Computed values

1. S (space group I4/mmm), at 3 GPa: optPBE-vdW (remark: without LO-TO splitting) highest zone-center phonon 708 cm-1 [measured: S (orthorhombic S8, Fddd) at ambient pressure: highest zone-centre phonon = 470 cm⁻¹ (powder, Raman)]
2. SnSSe (space group C2/m): HSE06+D3(BJ) calculated band gap 1.65 eV [measured: SnSSe (alloy, P-3m1): band gap = 1.59 eV (nanostructure, diffuse reflectance)]